Compound & Space group & Case & expt. & Functional & Remark & Result \\
\hline
Ba2TaSbP2 & Pnma, no. 62 & - & - & r²SCAN+rVV10 & - & formation enthalpy -0.99 eV atom⁻¹ \\
HgBe4Te5 (mercury beryllium telluride) & C2, no. 5 & - & - & HSE06 hybrid DFT & - & calculated Eg^dir 2.44 eV; calculated band gap in the presence of spin-orbit coupling 2.11 eV \\
BiCuO2 (bismuth copper oxide) & P2_1/m, no. 11 & - & - & HSE06 hybrid DFT & - & average volume per atom 16.9 Å³ per atom \\
SrY2Zr6N9 & P-3m1 & - & - & r2SCAN meta-GGA & - & average volume per atom 13.1 Å³ per atom \\
V2O5 (vanadium oxide) & P4_1, no. 76 & - & V2O5 (orthorhombic, Pmmn): density = 3.35 g/cm³ & r²SCAN+U & - & density 3.03 g/cm3; ΔE vs. competing phases 23 meV atom⁻¹ \\
Sb3Te2S2 & C2/m, no. 12 & - & - & r²SCAN+rVV10 & - & density 5.49 g/cm3; ΔE vs. competing phases 120 meV atom⁻¹; energy of cohesion 2.86 eV atom⁻¹; total density of states (TDOS) at EF 0.24 per eV per atom \\
ZnBeSc(PO4)F4 & I-4m2, no. 119 & - & - & r2SCAN meta-GGA & - & formation enthalpy -3.07 eV atom⁻¹ \\
(110) Sc3As2Te surface & I4/mmm, no. 139 & - & - & r2SCAN meta-GGA & - & surface energy 0.51 J/m^2 \\
AlTa2N3 (aluminum tantalum nitride) & P6_3/mmc, no. 194 & - & - & r2SCAN meta-GGA & - & B0 334 GPa \\
Na2Li2ZnTeO6 & C2/m & - & - & r2SCAN meta-GGA & - & average volume per atom 10.3 Å³ per atom \\
YPd2Si (yttrium palladium silicide) & Pnma, no. 62 & (110) facet & - & r2SCAN meta-GGA & - & vacuum work function 3.98 eV \\
triclinic CuWO4 & P-1 & (010) surface & - & the study of adsorption in HSE06+D4 (starting from r²SCAN's structures) & - & H2O adsorption energy (HSE06+D4) -0.70 eV; NH3 adsorption energy (HSE06+D4) -1.02 eV; E_ads(H2O) − E_ads(NH3) (HSE06+D4) 0.31 eV \\
Co2MnN3 & R3m & - & - & r2SCAN meta-GGA & the magnetic order is undecided & site magnetic moment (max.) 2.68 μ_B; saturation magnetisation μ_0M_s 1.00 T; spin polarization ratio at the Fermi energy (absolute value) 34 %; magnetic energy difference ΔE = E_other − EFM (lowest-energy other order) 1 meV per magnetic atom \\
Sr4GeN4 & C2/c, no. 15 & - & - & r²SCANh & - & net magnetization 0.00 μ_B/atom \\
Ag14Sb12O37 & R-3, no. 148 & - & - & r2SCAN meta-GGA & - & formation enthalpy -1.07 eV atom⁻¹ \\
Hf-Ta-Cu-Al compound HfTaCuAl3 & R3m, no. 160 & - & - & r2SCAN meta-GGA & - & net magnetization 0.00 μ_B/atom \\
Sc4Ge2C & I4/mmm, no. 139 & - & - & DFT (PBEsol) & - & G 64 GPa; Young's modulus 157 GPa \\
MgGaIO6 & P321, no. 150 & - & - & r2SCAN meta-GGA & - & B0 151 GPa \\
Ca-Ni-Zn compound CaNi2Zn3 & P6/mmm, no. 191 & (11-20) facet, without spin polarization & - & r2SCAN meta-GGA & - & surface energy 1.29 J/m^2 \\
Au3NbTe4 & P-43m & (100) surface & - & r²SCAN+rVV10 & may be polar & surface energy 0.54 J/m^2 \\
LiHf2S3 (lithium hafnium sulfide) & Fddd, no. 70 & - & - & r2SCAN meta-GGA & - & density 7.55 g/cm3; ΔE vs. competing phases 136 meV atom⁻¹; energy of cohesion 5.44 eV atom⁻¹; total density of states (TDOS) at EF 0.25 per eV per atom \\
wurtzite ZnS & P63mc & - & band gap = 3.91 eV (2H, 2 K, gap at Gamma) & HSE06 hybrid DFT & - & calculated Eg^dir 3.49 eV \\
K4Pd3Se2 (potassium palladium selenide) & P-3m1, no. 164 & - & - & HSE06 hybrid DFT & - & calculated Eg^dir 0.53 eV; calculated band gap in the presence of spin-orbit coupling 0.46 eV \\
Co-Ga compound CoGa3 & P4_2/mnm, no. 136 & - & volume = 15.33 Å³/atom (diffraction) & r²SCAN+rVV10 & - & average volume per atom 15.1 Å³ per atom \\
SiO2 & P-1 & - & - & r2SCAN meta-GGA & - & net magnetization 0.00 μ_B/atom \\
Ni13Pd2Al4Si & P4/m & - & - & r2SCAN meta-GGA & - & G 94 GPa; Young's modulus 244 GPa \\
(11-26) Mo2B9P13 surface & R3m, no. 160 & - & - & r2SCAN meta-GGA & may be polar & surface energy 2.04 J/m^2 \\
Li11CuZr4Nb4Te8O48 & P1, no. 1 & - & - & r²SCANh & - & net magnetization 0.00 μ_B/atom \\
tetragonal Mg2TiO4 & - & - & Mg2TiO4 (Fd-3m): formation enthalpy = -2164 kJ/mol (298 K) & r2SCAN meta-GGA & - & formation enthalpy -3.16 eV atom⁻¹ \\
Ta2Os5GeB2 & P4/mbm, no. 127 & - & - & r2SCAN meta-GGA & - & G 169 GPa; Young's modulus 433 GPa \\
TlCo3S5 & C2/m & - & - & r2SCAN meta-GGA & - & net magnetization 0.00 μ_B/atom \\
HfTa2C2 & Immm & - & - & r2SCAN meta-GGA & - & formation enthalpy -0.77 eV atom⁻¹ \\